Computed values

Task: estimate the r2SCANh result for tetragonal Al<sub>2</sub>CdGeN<sub>4</sub> (I-4, #82).
Answer: formation energy -0.79 eV per atom

Q: What does r2SCAN+D4 give for monoclinic C<sub>2</sub>Cl<sub>10</sub>O<sub>2</sub>Pt<sub>5</sub> (Cm, #8)?
A: The calculated density is 5.18 g/cm³ and the formation energy ΔE<sub>cp</sub> relative to the most competing phases is 99 meV per atom.

Q: What does PBE give for tetragonal BaCl<sub>4</sub>K<sub>2</sub> (I-42d, #122)?
A: The total magnetic moment per atom is 0.00 Bohr magnetons per atom.

Task: estimate the HSE06 result for triclinic ArCsZnCl₃ (P-1).
Answer: calculated energy gap 6.00 eV

Q: What does r2SCAN give for FeVO3 (Pnma)?
A: The volume per atom is 10.8 Å^3/atom.

Q: What does r2SCAN+rVV10 give for rhombohedral AgNdSe<sub>2</sub> (R-3m, #166) (remark: 4f moments left out)?
A: The total magnetic moment per atom is 0.00 Bohr magnetons per atom.

Task: estimate the PBE result for pyrite-type P<sub>2</sub>Pt (Pa-3, #205).
Answer: bulk modulus 176 GPa

Q: What does r2SCAN+rVV10 give for orthorhombic CsCu<sub>3</sub>S<sub>4</sub>Ti (C222, #21)?
A: The formation energy is -0.98 eV per atom.

Task: estimate the r2SCAN result for tetragonal GaLi<sub>2</sub>O<sub>4</sub>V (I-4m2, #119).
Answer: volume per atom 8.7 Å^3/atom

Q: What does r2SCAN give for PbF4 (I41/amd)?
A: The volume per atom is 13.2 Å^3/atom.
In experiments on PbF4 (I4/mmm), the volume is 14.48 Å³/atom (diffraction).

Q: What does r2SCAN give for orthorhombic Al<sub>3</sub>FeZr<sub>2</sub> (Pmna, #53)?
A: The largest atomic magnetic moment is 2.52 μ_B, the magnetization is 0.00 T, the magnitude of the spin polarisation of the Fermi-level density of states is 0.0 % and the lowest energy among non-FM spin configurations, referenced to FM is -102 meV per magnetic atom.

Q: What does r2SCAN give for monoclinic CrNiO<sub>8</sub>P<sub>2</sub> (C2/m, #12)?
A: The calculated energy gap is 0.00 eV.

Q: What does r2SCAN give for orthorhombic GeMn<sub>2</sub>N<sub>3</sub> (Cmc2<sub>1</sub>, #36)?
A: The total magnetic moment per atom is 0.00 Bohr magnetons per atom.

Q: What does r2SCAN give for monoclinic CaEu<sub>3</sub>H<sub>2</sub>N<sub>2</sub> (Cm, #8)?
A: The calculated density is 6.43 g/cm³, the formation energy ΔE<sub>cp</sub> relative to the most competing phases is 11 meV per atom, the energy of cohesion is 3.79 eV per atom and the electronic density of states at the Fermi level N(E<sub>F</sub>) is 0.50 per eV per atom.

Q: What does r2SCAN give for monoclinic AgO<sub>5</sub>PTc (C2/c, #15)?
A: The formation energy is -1.70 eV per atom.

Task: estimate the r2SCAN with spin-orbit coupling in second variation result for MnP-type FeP.
Answer: μ<sub>orb</sub> of the most magnetic atom (r2SCAN) 0.017 μ_B